First-principles data

Calculations on the point defect Sn$_\text{Ti}$ (site 2 of 2) in ordered Hf$_{0.5}$Ti$_{1.5}$N (Amm2) (8.33% Sn substitution) with LAK yield a DOS within ~0.4 eV of E$_F$ of 0.461 states/eV per atom. With PBEsol, we obtain for the point defect Pt$_\text{Co}$ in CaF2-type CoSi$_2$ (1 of 8 replaced) (remark: doubtful: it includes the strain energy of another functional's geometry) a ΔE$_{sub}$ of 0.21 eV. With PBEsol, we obtain for WTiO$_4$ (I$\bar{4}$m2) (remark: without LO-TO splitting) a highest optical phonon frequency at Γ of 641 cm^-1. Calculations on InAlAsSb(11$\bar{2}$0) surface (R3m) (8.6 Å slab) with PBEsol yield an average nearest-neighbor distance of 2.570 angstrom, a distance between the top and bottom atomic planes of the slab of 7.687 angstrom and a shortest interatomic distance of 2.462 angstrom. Calculations on a 2D form of VMn$_3$O$_8$ (R$\bar{3}$m) (number of layers: 2) with PBE+D3(BJ) yield a net spin moment of 0.83 μB per atom. Calculations on ordered Hf$_{0.5}$Zr$_{0.5}$C(10$\bar{1}$0) surface (R$\bar{3}$m) (5.7 Å slab) with PBE (remark: doubtful) yield an electron work function of 3.92 eV. With r2SCAN, we obtain for HfMoCN(11$\bar{2}$0) surface (P3m1) (6.0 Å slab) (remark: doubtful: it includes the strain energy of another functional's geometry) a surface formation energy of 2.72 J/m². Experiment gives AlCo (Pm-3m) a Debye temperature of 630 K (calorimetric, adiabatic low-temperature calorimetry). Experiment gives Co0.4989Al0.4989 (alloy, B2, Pm-3m) a Young's modulus of 296 GPa (polycrystal, 298 K, piezoelectric ultrasonic composite oscillator). Calculations on AlCo (P4/mmm) with PET-OMat-S (machine-learned potential) yield an arithmetic mean of the Voigt and Reuss shear moduli of 101.7 GPa, a Young's modulus E in the Hill approximation of 255.8 GPa, a ν$_{VRH}$ of 0.258, a polycrystalline longitudinal elastic wave velocity v$_l$ of 7.116 km s⁻¹, a polycrystalline shear wave velocity of 4.064 km s⁻¹ and a Debye temperature Θ$_D$ from the average sound velocity of 594.1 K. With PBE, we obtain for RuRhAl$_2$(110) surface (P4/mmm) (10.5 Å slab) (remark: doubtful: it includes the strain energy of another functional's geometry) a surface formation energy of 2.14 J/m². Experiment gives TiFe (Pm-3m) a volume of 13.18 Å³/atom (diffraction). Calculations on TiFe (Pm-3m) with PBEsol yield a mean atomic volume of 12.3 Å3/atom. With revTPSS, we obtain for a neutral W vacancy in a sheet of WS2 (36-atom cell) an IP of 5.68 eV. With PBE+D3, we obtain for the point defect C$_\text{N}$ in willemite-II Si$_3$N$_4$ (I$\bar{4}$3d) (1 of 16 replaced) (remark: doubtful: it includes the strain energy of another functional's geometry) a ΔE$_{sub}$ of 3.11 eV. When BiFeO3 (perovskite) is measured, the saturation moment per atom is 0.01 μB (in a saturating field, 5 K, weak ferromagnetism of canted antiferromagnet, epitaxial film, SQUID magnetometry). Calculations on BiFeO$_3$ (R3c) with PBEsol (remark: not the ground state) yield a net spin moment of 0.64 μB per atom. With PBE+D3(BJ), we obtain for the point defect In$_\text{i}^{0}$ in ordered InSe$_{0.5}$S$_{0.5}$ (P$\bar{3}$m1) (32-atom host supercell) a calculated maximum gap around the Fermi energy of 0.418 eV and a calculated ε(lowest unoccupied) − ε(highest occupied) of 0.000 eV. Calculations on Se substituting for P in Mg3P2 (Pn-3m) (6.25% Se) with r2SCAN (remark: doubtful) yield a net μ$_{spin}$ per cell of 0.181 μ_B and a maximum atom-resolved spin moment of 0.001 μ_B. With WC, we obtain for the (100) surface of TiNbO4 (I-4m2) (7.9 Å film) an electron work function of 3.84 eV.